First-principles data

At the optB88-vdW level, a (001) thin film of intermetallic MgPt₂Al (~10 Å thick, indexed on the ordered crystal's axes, outermost Mg replaced by Cd) (remark: doubtful) shows a density of states within about 0.2 eV of the Fermi level of 0.399 states/eV per atom. According to vdW-DF-cx, a (100)-oriented ordered FeSe₀.₅Te₀.₅ surface (Pmmn, No. 59) (film 5.8 angstroms in thickness) has a density of states within about 0.2 eV of the Fermi level of 1.009 states/eV per atom, a spin polarisation near the Fermi level of -44.41 % and a largest spin moment on one atom of 1.680 μB. At the WC level, a (110)-oriented B2 NiMn surface (Pm3̄m, No. 221) (film 16.3 angstroms in thickness) shows a density of states within about 0.2 eV of the Fermi level of 0.645 states/eV per atom, a spin polarisation near the Fermi level of -41.90 % and a largest spin moment on one atom of 3.765 μB. At the WC level, Cd2SeTe (P4/nmm) shows a density of states within about 0.2 eV of the Fermi level of 0.347 states/eV per atom. At the GGA-PBEsol level, the (11-20) surface of ScTaC2 (R-3m) (6.4 Å film) shows a density of states within about 0.2 eV of the Fermi level of 0.188 states/eV per atom. At the GGA-PBE level, B20-type manganese monogermanide shows a density of states within about 0.2 eV of the Fermi level of 0.459 states/eV per atom, a spin polarisation near the Fermi level of -17.63 % and a largest spin moment on one atom of 2.146 μB. As measured, it has an ordered moment of 1.81 μB (B20, for Mn, neutron powder diffraction). At the GGA-PBEsol level, the (010) surface of Ta3WMo2 (Amm2) (4.8 Å film) shows a density of states within about 0.2 eV of the Fermi level of 1.073 states/eV per atom. According to GGA-PBEsol, the (010) surface of RhCo2 (Immm) (5.4 Å film) has a density of states within about 0.2 eV of the Fermi level of 1.837 states/eV per atom, a spin polarisation near the Fermi level of -64.20 % and a largest spin moment on one atom of 1.930 μB. According to GGA-PBEsol, the (001) surface plane of titanium niobium nitride (TiNbN₂) (I4₁/amd, No. 141) (film 10.7 angstroms in thickness) has a density of states within about 0.2 eV of the Fermi level of 0.428 states/eV per atom. At the GGA-PBE level, a (101)-oriented CuAl2-type AgIn₂ surface (film 13.4 angstroms in thickness) (remark: doubtful) shows a density of states within about 0.2 eV of the Fermi level of 0.428 states/eV per atom. According to GGA-PBEsol, Sr3Fe2O5 (Immm) has a density of states within about 0.2 eV of the Fermi level of 0.493 states/eV per atom, a spin polarisation near the Fermi level of -69.66 %, a shear modulus (Hill average) of 66.39 GPa, a Young's modulus (Hill average) of 163.9 GPa and a largest spin moment on one atom of 2.124 μB. Experiment gives it an ordered moment of 2.76 μB (for Fe, at 1.4 K, by neutron diffraction, on a powder). According to vdW-DF-C09, 1T-chromium ditelluride (P3̄m1, No. 164) has a density of states within about 0.2 eV of the Fermi level of 0.500 states/eV per atom, a mean Fermi velocity of 5.286 10⁵ m/s, a spin polarisation near the Fermi level of 46.98 % and a largest spin moment on one atom of 2.680 μB. According to LDA, θ-Al₂Cu (I4/mcm, No. 140) has a density of states within about 0.2 eV of the Fermi level of 0.348 states/eV per atom. At the GGA-PBE level, ZrTiN2 (P4/mmm) shows a density of states within about 0.2 eV of the Fermi level of 0.409 states/eV per atom and a mean Fermi velocity of 7.403 10⁵ m/s. At the GGA-PBEsol level, intermetallic CoCuAl₂ (P4/mmm, No. 123) shows a density of states within about 0.2 eV of the Fermi level of 0.475 states/eV per atom, a mean Fermi velocity of 4.436 10⁵ m/s, a largest spin moment on one atom of 0.002 μB, a shear modulus (Hill average) of 75.89 GPa, a Young's modulus (Hill average) of 196.2 GPa and an elastic constant C11 of 225.0 GPa. According to GGA-PBEsol, a (001)-oriented rock-salt lutetium bismuthide surface (Fm3̄m, No. 225) (film 18.4 angstroms in thickness) has a density of states within about 0.2 eV of the Fermi level of 0.156 states/eV per atom.